Calculated properties

| compound | space group | case | lab value | method | remark | result |
|---|---|---|---|---|---|---|
| NbMo3S8 | P-6m2 | -3% biaxial strain in the (0001) plane | - | DFT-LDA | - | density of states within about 0.4 eV of the Fermi level 0.197 states/eV per atom |
| tetragonal TiWCu2 | P4/mmm | - | - | PET-OMat-S (machine-learned potential) | - | volume 14.1 Å³/atom |
| trigonal Hf2TiSe4Te2 | P3m1 | +1.6% (0001) biaxial strain | - | PBE+D3(BJ) | - | volume 25.1 Å³/atom |
| tetragonal Fe9PtPd2 | P4/mmm | - | - | EAM (force field) | - | volume 12.4 Å³/atom |
| diamond cubic silicon | Fd-3m | - | band gap 1.12 eV (adamantine, 300 K) | SCAN | - | calculated band gap 0.82 eV |
| cubic strontium titanate | Pm-3m | +2.4% strain along [110], no Poisson relaxation | unstrained SrTiO3 (cubic perovskite, Pm-3m): smallest direct gap 3.77 eV (single crystal, 300 K, spectroscopic ellipsometry) | GGA-PBEsol | - | calculated smallest direct gap 2.045 eV |
| CuCr4AlTe8 | F-43m | -1.2% uniaxial strain along [110] | - | MACE-MPA-0 (machine-learned potential) | - | volume 26.4 Å³/atom |
| monoclinic ordered Sn0.5Ge1.5SiN4 | Pm | +0.8% (001) biaxial strain | - | GGA-PBEsol | - | energy relative to the unstrained cell 1.372 meV/atom; mean in-plane stress, positive in tension 2.265 GPa |
| monoclinic ordered NiPtGe0.5Si1.5 | Pm | - | - | GGA-PBEsol | - | lattice constant a 5.873 Å; lattice constant b 3.497 Å; lattice constant c 10.70 Å; density 10.04 g/cm³; mean distance to the nearest neighbour 2.352 Å; β of the conventional cell 90.05 ° |
| Cs2Ge2Br3I3 | Cm | -3.6% biaxial strain in the (001) plane | - | GLLB-SC | - | hole mass (harmonic mean over directions) 0.126 m_e |
| orthorhombic TiNbAl2 | Pmmm | - | - | GGA-PBE | - | density of states within about 0.2 eV of the Fermi level 0.642 states/eV per atom; mean Fermi velocity 3.917 10⁵ m/s |
| hexagonal YH3O3 | P6_3 | - | YH3O3 (P63/m): volume 8.59 Å³/atom (diffraction) | GGA-PBE | doubtful | volume 8.9 Å³/atom |
| HfTa | Pm-3m | - | - | MACE-MPA-0 (machine-learned potential) | - | energy relative to the Cmmm order 56.92 meV/atom |
| monoclinic Tl2Y2S3O | Pm | - | - | MACE-MPA-0 (machine-learned potential) | - | lowest optical phonon at the zone centre (negative if imaginary) 34.31 cm⁻¹ |
| rhombohedral BaHfN2 | R3m | -1.2% (0001) biaxial strain | - | DFT-LDA | - | volume 18.4 Å³/atom |
| tetragonal titanium orthosilicate | P4_122 | - | - | HSE06+D3(BJ) | - | calculated band gap 5.23 eV |
| CdTe | P3m1 | - | - | r2SCAN+rVV10 | doubtful: it includes the strain energy of another functional's geometry | energy relative to the wurtzite structure 321.8 meV/atom |
| SrCaPb2O6 | P4/mmm | on the lattice of SrCaZr2O6 | - | GGA-PBEsol | - | density of states within about 0.2 eV of the Fermi level 0.051 states/eV per atom |
| trigonal ordered Al0.5Ga0.5N | P3m1 | under uniaxial strain of -1% in the [1-100] direction | - | GGA-PBE | - | lattice constant a 3.151 Å; lattice constant c 5.151 Å; density 4.645 g/cm³; mean distance to the nearest neighbour 1.918 Å; shortest distance from N to its first shell of neighbours 1.908 Å; longest distance from N to its first shell of neighbours 1.982 Å |
| trigonal ordered IrNiSi0.5Ge0.5 | P3m1 | 2.5 GPa | - | r²SCAN | - | calculated band gap 0.00 eV |
| NbVC2 | R3m | - | - | PET-OMAD-S (machine-learned potential) | - | volume 12.5 Å³/atom |
| gamma-CuTi-type TiAg | - | - | - | MACE-MPA-0 (machine-learned potential) | without LO-TO splitting | highest zone-center phonon 281 cm-1 |
| hexagonal ReC2 | P6_3/mmc | - | - | r²SCAN | - | formation energy 1.41 eV/atom |
| tetragonal Pb2TiSnO6 | P4mm | under uniaxial strain of +1% in the [001] direction | - | GGA-PBEsol | - | volume 13.1 Å³/atom |
| LaH2F | P6/mmm | +1.6% uniaxial strain along [11-20], other dimensions held | - | DFT-LDA | - | energy relative to the unstrained cell 1.586 meV/atom; uniaxial stress, positive in tension 1.876 GPa |
| monoclinic ordered Hf0.5Zr0.5S2 | Pc | - | - | SCAN | - | calculated band gap 1.10 eV |
| trigonal cobalt chloride | P-3m1 | - | - | rVV10 | - | shear modulus (Hill average) 12.66 GPa; Young's modulus (Hill average) 33.18 GPa; elastic constant C11 71.40 GPa; elastic constant C12 32.12 GPa; elastic constant C13 13.16 GPa; elastic constant C33 32.14 GPa |
| tetragonal TiTaC2 | P4/mmm | - | - | GGA-PBE | - | lowest optical phonon at the zone centre (negative if imaginary) 234.3 cm⁻¹ |
| CoBi2O4 | P42/mbc | - | - | PBE+U | - | calculated gap between filled and empty bands at the mesh's k-points, which can be wider than the band gap (0 if under 0.1 eV) 1.61 eV |
| GeSnO4 | P21/m | - | - | SevenNet-0 (machine-learned potential) | - | volume 12.6 Å³/atom |
| orthorhombic Cs2MnSnTe4 | Fddd | under uniaxial strain of +2.4% in the [010] direction | - | GGA-PBE | - | hole mass (harmonic mean over directions) 0.363 m_e; largest spin moment on one atom 4.187 μB; energy relative to the unstrained cell 0.634 meV/atom; uniaxial stress, positive in tension 0.210 GPa |
| calcite-type VBO3 | R-3c | no spin | - | rSCAN | doubtful: it includes the strain energy of another functional's geometry | energy relative to the ferromagnetic start 1354 meV per V atom |